Simulation summary

BeCu2SiS4 in I-42m by HSE06 hybrid DFT → calculated energy band gap 2.76 eV
CaIrFeP2 in I-4m2 by vdW-DF2 (remark: doubtful: it relaxed to a cell whose proportions differ from the given one's by over 8%) → E_form -0.70 eV/atom
hafnium manganese sulfide Hf2MnS4 in C2/m by SevenNet-l3i5 (machine-learned potential) → V/N 18.7 Å³/atom
Mo-W-Co-Ni compound MoWCo4Ni2 in Cmmm, -2.4% biaxial strain in the (010) plane by v2-sregTM → density of states N(E) averaged over approximately EF ± 0.2 eV 1.099 states/eV per atom
C4Cl4S3 in P-1, +0.75% biaxial strain in the (001) plane by MACE-MPA-0+D3(BJ) (machine-learned potential) (remark: doubtful: it relaxed to a cell whose proportions differ from the given one's by over 8%) → V/N 22.6 Å³/atom [observed: unstrained C4Cl4S3 (P-1): volume = 21.18 Å³/atom (180 K, diffraction)]
Ta-Pt-Ga compound TaPt6Ga in P4/mmm by r2SCAN meta-GGA → V/N 15.3 Å³/atom
C22H24S4 in P-1 by rVV10 (remark: doubtful: the cell isn't fully relaxed) → E_form -0.11 eV/atom
silver indium aluminum selenide Ag3InAl2Se6 in I-4 by HSE06 hybrid DFT → calculated smallest direct gap 1.812 eV
Pd-Sn compound Pd3Sn in Fm-3m by DFT-LDA → V/N 15.4 Å³/atom [observed: Pd3Sn (Pm-3m): volume = 15.71 Å³/atom (diffraction)]
lithium hexafluorostannate in P321, -1% biaxial strain in the (10-10) plane by r2SCAN meta-GGA (remark: doubtful: the cell may not be fully relaxed) → electron effective mass 0.77 m_e
silver lithium titanium sulfide Ag2Li2TiS4 in I-42m, +2% uniaxial strain along [001] by HSE06 hybrid DFT → lowest photon energy hν with α ≥ 10 μm⁻¹ 3.377 eV, reflectance at 589 nm 16.96 %, n(589 nm) 2.401, k (589 nm) 0.000, n(193 nm) 1.386, k (193 nm) 0.888
ScCr2Ge2 in I4/mmm by HSE06 hybrid DFT (remark: doubtful: the cell is unstable against strain in DFT) → bulk modulus B0 92 GPa
Tl3SO3F3 in R3 by HSE06 hybrid DFT → V/N 25.6 Å³/atom
Pd-Cu-Sn compound Pd2CuSn in P4/mmm by MACE-MPA-0 (machine-learned potential) → V/N 16.0 Å³/atom
cobalt nickel antimonide CoNi2Sb8 in P-1 by SevenNet-0 (machine-learned potential) → V/N 22.3 Å³/atom
Mg3MoN4 in Pmn21, +1.5% biaxial strain in the (010) plane by DFT-LDA → calculated energy band gap 3.00 eV
Sc-Ag-Ga-In compound Sc4AgGa2In in R-3m, at 4 GPa by DFT (PBEsol) → V/N 18.6 Å³/atom
zirconium indium carbide Zr2In2C in R-3m by DFT (PBEsol) → V/N 19.6 Å³/atom
Mg3CdSnO6 in R3m by DFT-LDA (remark: doubtful: it includes the strain energy of another functional's geometry) → E_form -2.09 eV/atom
Ge3Bi2Te6 in R3m, at 0.5 GPa by r2SCAN+rVV10 → calculated energy band gap 0.00 eV [observed: Ge3Bi2Te6 (R-3m) at ambient pressure: band gap = 0.24 eV (0 K)]
V2Pt2S6TeSe in P1, spins ferromagnetic by r2SCAN+D3(BJ) → V/N 19.7 Å³/atom
CrIr2Ni9 in P4/mmm, on the lattice of CrFe2Ni9 by r2SCAN meta-GGA → vt (polycrystal) 3.122 km s⁻¹, θD^el 468.3 K
iridium ruthenium oxide Ir3RuO8 in R-3 by DFT-LDA → density of states N(E) averaged over approximately EF ± 0.4 eV 0.614 states/eV per atom
UAsTe in I4/mmm by r2SCAN meta-GGA → V/N 25.7 Å³/atom [observed: volume = 24.79 Å³/atom (diffraction)]
iron carbide Fe3C2 in Cmcm by SevenNet-l3i5 (machine-learned potential) (remark: without LO-TO splitting) → highest phonon wavenumber at q = 0 (without LO–TO splitting) 668 cm⁻¹
Pt3TeSe5 in R3 by LAK → density of states N(E) averaged over approximately EF ± 0.2 eV 0.165 states/eV per atom
Ti8SiC3 in R-3m, +1.2% biaxial strain in the (10-10) plane by r2SCAN meta-GGA → density of states N(E) averaged over approximately EF ± 0.4 eV 0.665 states/eV per atom, strain energy per atom 2.486 meV atom⁻¹, average in-plane stress (tensile positive) 2.378 GPa
strontium vanadium selenide Sr3V2Se7 in I4/mmm, at 1.5 GPa by r2SCAN meta-GGA → density of states N(E) averaged over approximately EF ± 0.4 eV 0.559 states/eV per atom, spin polarisation of the electronic states near the Fermi level 69.93 %, highest spin magnetic moment among all atomic sites 1.449 μ_B
Al5GaP5As in Pmm2 by DFT-LDA → orientationally averaged effective hole mass (harmonic average) 0.316 m_e
Ge4SiC5 in R3m, at 2 GPa by r2SCAN+rVV10 → (V − V0)/V0 -1.938 %
lanthanum yttrium indium oxide La2Y2In2O in I4/mmm, on the lattice of La2Sc2In2O by DFT (PBEsol) → calculated energy band gap 0.00 eV
Cu2ZnSiSSe3 in Cm, Cm order with 67% unlike pairs by evGW0@r2SCAN → calculated energy band gap 1.52 eV